DFT results

With DFT-PBEsol, we obtain for β-copper aluminum oxide (ε_biax = +3% in the (010) plane, all other strains zero) a nearest-neighbor distance averaged over all atoms of 1.837 Å, a shortest Al–neighbor distance in the first coordination shell of 1.792 Å and a maximum first-shell Al–neighbour separation r_max of 1.806 Å. Experiment gives unstrained RbLuSe2 (R-3m) a volume of 29.06 Å³/atom (153 K, diffraction). With SevenNet-0+D3(BJ) (machine-learned potential), we obtain for RbLuSe₂ (space group R-3m) (-3% [0001] uniaxial strain) a cell volume per atom of 28.5 Å³/atom. Calculations on ordered Ge₀.₈₇₅Si₀.₁₂₅ (space group Amm2) (+4.5% shear, axes [001] and [100]) with DFT-r2SCAN (remark: doubtful: so small a gap may close between the k-points) yield a computed band gap of 0.04 eV. Calculations on BaSrHf₂O₆ (space group Fm-3m) with WC yield a cell volume per atom of 14.1 Å³/atom.